Q: What does DFT-PBEsol give for Nb2O8TiW (space group Pm, no. 6) (ε_[001] = -0.5%, uniaxial)?
A: The density of states within about 0.4 eV of the Fermi energy is 0.474 states/eV per atom, the energy relative to the unstrained structure is 0.149 meV/atom and the applied uniaxial stress (σ > 0 for tension) is -0.724 GPa.

Q: What does DFT (LDA) give for FeOPdSe (space group Pm, no. 6)?
A: The density of states within about 0.4 eV of the Fermi energy is 0.815 states/eV per atom.

Task: estimate the DFT-PBE result for Fe6Ge6Zr (space group P6/mmm, no. 191) ([1-100], [11-20] shear strain component = +3%).
Answer: density of states within about 0.4 eV of the Fermi energy 0.859 states/eV per atom, spin polarisation near the Fermi level -21.24 %, largest local spin magnetic moment μ_spin 1.948 μ_B, energy relative to the unstrained structure 2.439 meV/atom and shear stress 1.948 GPa
As measured, unstrained Fe6Ge6Zr (P6/mmm) has an ordered moment of 1.96 μB (for Fe, 2 K, powder neutron diffraction).

Task: estimate the GFN1-xTB (tight binding) result for Ge2Si9C (space group P3m1) (+1.6% biaxial strain in the (0001) plane, other dimensions held).
Answer: density of states within about 0.4 eV of the Fermi energy 0.169 states/eV per atom, energy relative to the unstrained structure 7.539 meV/atom and mean in-plane normal stress in the tension-positive convention 3.437 GPa

Task: estimate the BLYP result for spinel nickel chromite (space group Fd-3m, no. 227).
Answer: density of states within about 0.4 eV of the Fermi energy 0.487 states/eV per atom, spin polarisation near the Fermi level 98.35 % and largest local spin magnetic moment μ_spin 2.630 μ_B
Experiment gives NiCr2O4 (Fddd) an ordered moment of 1.83 μB (for Ni, 2 K, neutron powder diffraction).

Q: What does optB86b-vdW give for Nb2NiSi8Ti5 (space group Pm, no. 6) (biaxially strained by +1% in the (001) plane)?
A: The density of states within about 0.4 eV of the Fermi energy is 0.492 states/eV per atom.

Q: What does DFT-PBE give for CoNi3Si8 (space group Pm-3m, no. 221) ([001], [110] shear strain component = +6.75%) (remark: doubtful)?
A: The density of states within about 0.4 eV of the Fermi energy is 0.214 states/eV per atom.

Q: What does DFT-PBEsol give for Ag2Mn3O8V (space group R-3m, no. 166)?
A: The density of states within about 0.4 eV of the Fermi energy is 0.516 states/eV per atom, the spin polarisation near the Fermi level is 7.15 % and the largest local spin magnetic moment μ_spin is 2.779 μ_B.

Task: estimate the r²SCAN+D3(BJ) result for Mo3VSe8 (space group Pmm2).
Answer: density of states within about 0.4 eV of the Fermi energy 0.266 states/eV per atom

Q: What does DFT-PBEsol give for HfNb2O9Pb3 (space group Cmmm, no. 65)?
A: The density of states within about 0.4 eV of the Fermi energy is 0.313 states/eV per atom.

Task: estimate the DFT-PBE result for O8Ti3V (space group Immm, no. 71) (ε_[010] = -0.5%, uniaxial) (remark: doubtful).
Answer: density of states within about 0.4 eV of the Fermi energy 0.279 states/eV per atom and spin polarisation near the Fermi level 90.28 %

Q: What does DFT (r2SCAN) give for C14 HfAl2 (space group P63/mmc) (+1% biaxial strain in the (0001) plane) (remark: doubtful: the average over energy may be far from the value at the Fermi level itself, and can even change the other way)?
A: The density of states within about 0.4 eV of the Fermi energy is 0.333 states/eV per atom.

Task: estimate the DFT-PBEsol result for Ga5SbP6 (space group P3m1).
Answer: density of states within about 0.4 eV of the Fermi energy 0.260 states/eV per atom

Q: What does MS2 give for Ir2O8TaW (space group Cmm2, no. 35)?
A: The density of states within about 0.4 eV of the Fermi energy is 0.270 states/eV per atom.

Task: estimate the DFT-PBEsol result for Ta2Mo4CN5 (space group P3m1) (+2% biaxial strain in the (0001) plane, other dimensions held).
Answer: density of states within about 0.4 eV of the Fermi energy 0.417 states/eV per atom

Task: estimate the DFT-PBEsol result for delta3-molybdenum mononitride ([0001], [1-100] shear strain component = +4.5%) (remark: doubtful: the cells may differ in a second way, such as a distortion that only some of them made, so their differences needn't come from the stated change).
Answer: density of states within about 0.4 eV of the Fermi energy 0.415 states/eV per atom, energy relative to the unstrained structure 19.17 meV/atom and shear stress 13.32 GPa

Q: What does MS2 give for C5PbSi5Sn (space group Pm, no. 6)?
A: The density of states within about 0.4 eV of the Fermi energy is 0.177 states/eV per atom.

Task: estimate the optB88-vdW result for W3Mo5N8 (space group P3m1) (+3% biaxial strain in the (0001) plane, other dimensions held) (remark: doubtful: the average over energy may be far from the value at the Fermi level itself, and can even change the other way).
Answer: density of states within about 0.4 eV of the Fermi energy 0.399 states/eV per atom

Task: estimate the DFT-PBEsol result for Nb3O8Ru (space group Immm, no. 71).
Answer: density of states within about 0.4 eV of the Fermi energy 0.270 states/eV per atom

Q: What does BLYP give for Ge4Ni7PdSi4 (space group Pm, no. 6) (ε = +1.6% along [001], all other strain components zero)?
A: The density of states within about 0.4 eV of the Fermi energy is 0.319 states/eV per atom.

Q: What does DFT (LDA) give for disilicon carbide (space group P3m1, no. 156)?
A: The density of states within about 0.4 eV of the Fermi energy is 0.151 states/eV per atom.

Task: estimate the LDA (VWN) result for nickel carbide (space group Pnma, no. 62) (ε_[001] = +3.6%, uniaxial).
Answer: density of states within about 0.4 eV of the Fermi energy 0.713 states/eV per atom

Q: What does DFT (r2SCAN) give for N3Nb2Ta (space group Pmn21, no. 31) (biaxially strained by +1.6% in the (001) plane)?
A: The density of states within about 0.4 eV of the Fermi energy is 0.074 states/eV per atom, the energy relative to the unstrained structure is 12.95 meV/atom and the mean in-plane normal stress in the tension-positive convention is 11.71 GPa.

Task: estimate the DFT-PBE result for HfNb2O8Zr (space group Pmm2, no. 25) (biaxially strained by +0.75% in the (001) plane) (remark: doubtful: the average over energy may be far from the value at the Fermi level itself, and can even change the other way).
Answer: density of states within about 0.4 eV of the Fermi energy 0.510 states/eV per atom